| Compound | Symmetry | Case | measured | Theory | Volume [Å³/atom] |
|---|---|---|---|---|---|
| tetragonal LaAu$_4$ | I4/mmm, #139 | - | - | r²SCAN+SOC | 21.5 |
| RuCo2Ag | P3m1 | - | - | OFR2 | 12.9 |
| cubic La$_3$YO | Pm$\bar{3}$m, #221 | - | - | AM05 | 26.6 |
| tetragonal Au$_2$In$_2$BiSb | P$\bar{4}$m2, #115 | ε$_{biax}$ = +3% in the (001) plane | - | SCAN+rVV10 | 25.4 |
| tetragonal VNi | P4/mmm, #123 | - | - | PET-OMat-S (machine-learned potential) | 11.9 |
| tetragonal Ni$_4$Se$_3$O | I$\bar{4}$2m, #121 | - | - | HISS | 15.9 |
| tetragonal Ba$_2$TiCuN | P4/mmm, #123 | - | - | MACE-MPA-0 (machine-learned potential) | 27.7 |
| monoclinic As$_2$Se$_3$ | C2/m, #12 | uniaxially strained by -1% along [010] | unstrained As2Se3 (C2/m): volume 23.13 Å³/atom (diffraction) | MACE-MPA-0+D3(BJ) (machine-learned potential) | 24.3 |